DFT results

| Formula | Symmetry | System | Functional | Result | experiment |
|---|---|---|---|---|---|
| CsTlAs2F12 | P-1 | - | GGA-PBE | maximum first-shell Tl–neighbour separation r_max 3.193 Å | - |
| half-Heusler TaFeSb | - | uniaxial [110] strain of -1.5% | GGA-PBE | ΔE vs. the undeformed cell 2.707 meV per atom; σ_uniaxial (tensile > 0) -3.237 GPa | - |
| NbVN2 | P3m1, no. 156 | - | GGA-PBE | wavenumber of the lowest-lying optical phonon at the Brillouin zone centre (negative if imaginary) 120.3 cm-1 | - |
| TiSn2Se6 | - | atomically thin sheet, uniaxially strained by -3% along a shortest lattice vector | LAK | E_vac − EF 5.7 eV | - |
| Ba2NiCl4I2 | I4/mmm, no. 139 | - | SCAN | calculated energy band gap 1.9 eV | - |
| MnFe2PdNi2 | Cm, no. 8 | (001) in-plane biaxial strain of +1.2% | GGA-PBEsol | unit-cell edge length a 8.130 Å; lattice constant b 3.682 Å; lattice parameter c 5.087 Å; density 9.006 g cm⁻³; nearest-neighbor distance averaged over all atoms 2.468 Å; min. Pd–1NN distance 2.533 Å | - |
| CsGa7 | R-3m, no. 166 | uniaxial [0001] strain of +1% | PET-OMat-S (machine-learned potential) | mean atomic volume 24 Å^3/atom | unstrained CsGa7 (R-3m): volume = 22.97 Å³/atom (diffraction) |
| AuAg3In3Ga | Amm2, no. 38 | (010) in-plane biaxial strain of -1% | GGA-PBEsol | mean density of states in a window of roughly ±0.2 eV centred on EF 0.327 states/eV per atom | - |
| CuInSSe | R3m, no. 160 | - | GGA-PBEsol | unit-cell edge length a 3.745 Å; lattice parameter c 18.14 Å; density 6.545 g cm⁻³; nearest-neighbor distance averaged over all atoms 2.577 Å | - |
| MgHfZr2 | Pmm2, no. 25 | 8 GPa | GGA-PBE | mean density of states in a window of roughly ±0.2 eV centred on EF 1.032 states/eV per atom | - |
| Hf2ZrTiO8 | P-42m, no. 111 | (001) in-plane biaxial strain of -1.2% | HSEsol | calculated energy band gap 5.0 eV | - |
| NaBiTi2O6 (NBT) | P4mm, no. 99 | - | LDA | bulk modulus B 118 GPa | - |